Formula; Symmetry; Case; Functional; Result; measured
vacancy-ordered double perovskite Rb2ZrCl6; Fm-3m; -; DFT-PBEsol; "Poisson's ratio (Hill average) 0.276; longitudinal speed of sound in a polycrystal 2.680 km/s; transverse speed of sound in a polycrystal 1.491 km/s; elastic Debye temperature 161.5 K"; -
barium bromide (BaBr2); Fm-3m; in the unit cell of BaCl2; DFT-PBEsol; "Poisson's ratio (Hill average) 0.392; longitudinal speed of sound in a polycrystal 3.660 km/s; transverse speed of sound in a polycrystal 1.543 km/s; elastic Debye temperature 164.6 K"; -
intermetallic ScMg3; Pm-3m; -; DFT-PBE; Poisson's ratio (Hill average) 0.333; -
rock-salt MgS; -; -; DFT (LDA); "Poisson's ratio (Hill average) 0.208; longitudinal speed of sound in a polycrystal 7.527 km/s; transverse speed of sound in a polycrystal 4.571 km/s; elastic Debye temperature 582.5 K"; -
cubic BP; -; -; GFN1-xTB (tight binding); "Poisson's ratio (Hill average) 0.175; Vickers hardness (empirical estimate) 20.38 GPa; longitudinal speed of sound in a polycrystal 10.88 km/s; transverse speed of sound in a polycrystal 6.824 km/s; elastic Debye temperature 978.0 K"; Poisson's ratio 0.19, Vickers hardness 33 GPa (indentation), Debye temperature 985 K
zinc-blende GaAs; F-43m; -; PBE+D3(BJ); "Poisson's ratio (Hill average) 0.252; Vickers hardness (empirical estimate) 6.240 GPa; longitudinal speed of sound in a polycrystal 4.900 km/s; transverse speed of sound in a polycrystal 2.824 km/s; elastic Debye temperature 327.4 K"; Poisson's ratio 0.24, Vickers hardness 6.8 GPa (load 0.5 N, 295 K), longitudinal speed of sound 5150 m/s, or 5.15 km/s, transverse speed of sound 3.35 km/s (300 K), Debye temperature 344 K (cubic)
vacancy-ordered double perovskite Rb2SnCl6; -; -; PBEsol+D3(BJ); "Poisson's ratio (Hill average) 0.273; longitudinal speed of sound in a polycrystal 3.081 km/s; transverse speed of sound in a polycrystal 1.722 km/s; elastic Debye temperature 191.7 K"; -
AlSb; F-43m; -; DFT-PBEsol; "Poisson's ratio (Hill average) 0.271; Vickers hardness (empirical estimate) 4.404 GPa; longitudinal speed of sound in a polycrystal 4.680 km/s; transverse speed of sound in a polycrystal 2.625 km/s; elastic Debye temperature 282.5 K"; Poisson's ratio 0.26 (polycrystal, 298 K), Knoop hardness 4 GPa, longitudinal speed of sound 4.91 km/s, transverse speed of sound 2.84 km/s, Debye temperature 292 K